Calculated properties

With r²SCAN, we obtain for TiRhAl$_2$ (P4/mmm) (in the TiAgAl$_2$ lattice) a density of electronic states g(E) within roughly 0.2 eV on either side of the Fermi level of 0.795 states/eV per atom, an average electron speed at the Fermi level of 3.470 10⁵ m/s, a ħω_p (directional average) of 4.412 eV, a Drude ħω_p (ab-plane component) of 4.770 eV, a Drude plasma energy ħω_p along the c axis of 3.589 eV and a bulk resistivity × MFP, directional mean of 11.08 10⁻¹⁶ Ω m².
With GGA-PBEsol, we obtain for zinc-blende BeTe (uniaxial strain ∥ [111]: +0.5%) a direction-averaged hole mass m$_h$ (harmonic mean) of 0.278 m₀, a Hill-averaged shear modulus G$_H$ of 41.16 GPa, a Hill-averaged Young's modulus of 100.6 GPa, a strain energy of 0.156 meV/atom and a tension-positive uniaxial stress of 0.600 GPa.
With PET-OMat-S (machine-learned potential), we obtain for TaNbAl$_2$ (Fm-3m) (in the TaNbMo$_2$ lattice) a minimum optical phonon frequency ω$_{min}$ at the Γ point (imaginary modes negative) of 62.48 cm⁻¹.
With GGA-PBE, we obtain for K$_3$AgCl$_4$ (Pm-3m) an elastic Debye temperature θ$_D$ of 210.2 K.
In experiments on KBr (Fm-3m), the band gap is 7.4 eV. With GGA-PBEsol, we obtain for rock-salt KBr a calculated lowest direct band-gap energy E$_{dir}$ of 4.327 eV.
As measured, PtSn2 (Fm-3m) has a = 6.42 Å (fluorite, 298 K). With GGA-PBEsol, we obtain for fluorite-type PtSn$_2$ a lattice parameter a of 6.457 angstrom, a density ρ of 10.67 g/cm³ and a ⟨d$_{NN}$⟩ of 2.796 angstrom.
Calculations on Na2Te (Fm-3m) with r²SCAN yield a calculated VBM–CBM gap of 2.66 eV.
Calculations on antifluorite Li$_2$S (Fm-3m) with PBE0@PBE yield a calculated VBM–CBM gap of 4.98 eV.
Calculations on ZrNbSi (P3m1) with r²SCAN yield a room-temperature resistivity of 24.3 micro-ohm cm.
With GW (G0W0@PBE), we obtain for ScInAlN$_3$ (P3m1) a calculated lowest direct band-gap energy E$_{dir}$ of 3.475 eV.
Calculations on CoPtNiAl$_3$ (P4mm) (in the IrPtNiAl$_3$ lattice) with GGA-PBEsol yield a bulk resistivity × MFP, directional mean of 10.56 10⁻¹⁶ Ω m², a resistivity–mean free path product in the basal plane of 9.559 10⁻¹⁶ Ω m² and a ρ$_0$ × λ (∥ c) of 13.38 10⁻¹⁶ Ω m².
Calculations on Al$_2$InN$_3$ (P-3m1) with r2SCAN0 yield a calculated VBM–CBM gap of 5.05 eV.
As measured, unstrained GaN (P63mc) has a band gap of 3.5 eV (bulk). With HSE06@PBE, we obtain for wurtzite GaN (P6$_3$mc) (-1% equibiaxial strain in (0001)) a calculated VBM–CBM gap of 3.26 eV.
Calculations on CsCl-type YAu with MACE-MPA-0 (machine-learned potential) (remark: without LO-TO splitting) yield a highest phonon wavenumber at q = 0 (without LO–TO splitting) of 88 cm⁻¹.
Measurements on RbCl (Fm-3m) find a highest zone-centre phonon of 118 cm⁻¹ (film, far-infrared transmission). Calculations on rock-salt RbCl (pressure: 0.5 GPa) with GGA-PBEsol (remark: without LO-TO splitting) yield a highest phonon wavenumber at q = 0 (without LO–TO splitting) of 121 cm⁻¹.
Calculations on K$_2$PdBr$_4$ (P4/mmm) with PET-OMAD-S (machine-learned potential) yield a Hill-averaged shear modulus G$_H$ of 6.90 GPa, a Hill-averaged Young's modulus of 17.30 GPa, an elastic stiffness coefficient c$_{11}$ of 26.10 GPa, an elastic stiffness coefficient c$_{12}$ of 4.39 GPa, an elastic stiffness coefficient c$_{13}$ of 6.16 GPa and an elastic stiffness coefficient c$_{33}$ of 20.03 GPa.
As measured, Si0.5Ge0.5 (alloy, amorphous) has an optical gap of 1.43 eV (film, hydrogenated a-Si,Ge:H, about 50 at.% Ge, magnetron sputtered, Tauc plot). With HSE, we obtain for SiGe (Pmma) (-0.5% equibiaxial strain in (001)) a calculated VBM–CBM gap of 0.90 eV.
Experimentally, unstrained Be (P63/mmc) has a band gap of 0 eV (a metal, no gap). With PBE+D3(BJ), we obtain for Be (P6$_3$/mmc) (uniaxial strain ∥ [0001]: -1.2%) a calculated VBM–CBM gap of 0.00 eV.
Calculations on hcp Re (P6$_3$/mmc) ((0001) biaxial strain, ε$_∥$ = +2.4%, ε$_⊥$ = 0) with PET-OMAD-S (machine-learned potential) yield a strain energy of 40.26 meV/atom and a ⟨σ$_∥$⟩ (tension positive) of 17.13 GPa.
Calculations on HfTa$_2$C$_3$ (I4/mmm) with r²SCAN yield a density of electronic states g(E) within roughly 0.2 eV on either side of the Fermi level of 0.275 states/eV per atom, a Hill-averaged shear modulus G$_H$ of 224.4 GPa, a Hill-averaged Young's modulus of 541.4 GPa, an elastic stiffness coefficient c$_{11}$ of 584.4 GPa, an elastic stiffness coefficient c$_{12}$ of 207.2 GPa and an elastic stiffness coefficient c$_{13}$ of 125.4 GPa.
With GGA-PBEsol, we obtain for CuInS$_2$ (R-3m) an elastic stiffness coefficient c$_{33}$ of 222.5 GPa, an elastic stiffness coefficient c$_{44}$ of 3.12 GPa and a VRH Poisson's ratio of 0.409.
Calculations on NbWAl$_6$ (Cmmm) with r²SCAN yield a minimum optical phonon frequency ω$_{min}$ at the Γ point (imaginary modes negative) of 93.22 cm⁻¹, an electron-phonon coupling parameter of 0.582 and a mean free path of electrons at 300 K of 4.985 nm.
Calculations on Ru$_4$Ti$_3$Al (Im-3m) with MACE-MPA-0 (machine-learned potential) yield an excess enthalpy over a mechanical mixture of Pm-3m RuAl and Pm-3m RuTi of -38.96 meV/atom.
As measured, unstrained LiAlO2 (P41212) has a thermal conductivity of 13.5 W/(m K) (300 K, experimental value quoted from Ortiz et al.). With PET-OMat-S (machine-learned potential), we obtain for alpha-LiAlO$_2$ (R-3m) (uniaxial strain ∥ [0001]: -1.5%) a minimum optical phonon frequency ω$_{min}$ at the Γ point (imaginary modes negative) of 244.6 cm⁻¹, an average κ$_L$ at 300 K of 19.92 W m⁻¹ K⁻¹, a κ$_L$ (⊥ c, 300 K) of 24.93 W m⁻¹ K⁻¹, a κ$_L$ along the c axis at 300 K of 9.889 W m⁻¹ K⁻¹ and a lattice thermal conductivity (κ$_{xx}$ + κ$_{yy}$ + κ$_{zz}$)/3 at 300 K with one isotope per element of 20.54 W m⁻¹ K⁻¹.
Calculations on CaGe2 (I4/mmm) with optB88-vdW yield a V/N of 25.5 Å^3/atom.
In experiments on BeSe (F-43m), the highest zone-centre phonon is 501 cm⁻¹ (film, Raman scattering). Calculations on zinc-blende BeSe (F-43m) (pressure: 20 GPa) with GFN1-xTB (tight binding) (remark: without LO-TO splitting) yield a highest phonon wavenumber at q = 0 (without LO–TO splitting) of 693 cm⁻¹.
With r²SCAN, we obtain for Hf$_2$ZrC$_2$N (P-3m1) (in the Hf$_2$TaC$_2$N lattice) a ρ$_0$ × λ (∥ c) of 24.82 10⁻¹⁶ Ω m².
With r²SCAN, we obtain for α-Ca (+2% equibiaxial strain in (111)) a density of electronic states g(E) within roughly 0.2 eV on either side of the Fermi level of 1.196 states/eV per atom, an average electron speed at the Fermi level of 4.762 10⁵ m/s, a Drude plasma energy ħω_p along the c axis of 4.920 eV, a bulk resistivity × MFP, directional mean of 12.62 10⁻¹⁶ Ω m², a resistivity–mean free path product in the basal plane of 13.34 10⁻¹⁶ Ω m² and a ρ$_0$ × λ (∥ c) of 11.40 10⁻¹⁶ Ω m².
With GGA-PBEsol, we obtain for ScTiN$_2$ (P4/mmm) a density of electronic states g(E) within roughly 0.4 eV on either side of the Fermi level of 0.277 states/eV per atom, a Hill-averaged shear modulus G$_H$ of 191.4 GPa, a Hill-averaged Young's modulus of 458.6 GPa, a frequency of the highest optical mode at Γ in the computed cell of 606.3 cm⁻¹, an excess enthalpy over a mechanical mixture of Fm-3m TiN and Fm-3m ScN of 25.54 meV/atom and a VRH Poisson's ratio of 0.198.
With DFT-LDA, we obtain for LiPtAl$_2$ (Fm-3m) (in the LiPtGa$_2$ lattice) a minimum optical phonon frequency ω$_{min}$ at the Γ point (imaginary modes negative) of 188.9 cm⁻¹.
With GGA-PBEsol, we obtain for CdSnSe2 (P-4m2) a V/N of 32.3 Å^3/atom.
With GGA-PBEsol, we obtain for Ta2VMoC2 (P3m1) a lattice parameter a of 3.036 angstrom, a unit-cell edge length c of 9.430 angstrom, a density ρ of 11.75 g/cm³ and a ⟨d$_{NN}$⟩ of 2.110 angstrom.